DFT results

1. Sr3Au2Sn2 in C2/m: r2SCAN+D3(BJ)-ATM atomic volume 30 A^3/atom
2. monoclinic Hg3CdTe4 in Pc, No. 7: PBEsol atomic volume 35 A^3/atom
3. hexagonal GdPdCd in P-62m, No. 189: PBEsol atomic volume 21 A^3/atom [measured: volume = 21.67 Å³/atom (diffraction)]
4. TiCuAl3 in P3m1: r2SCAN atomic volume 16 A^3/atom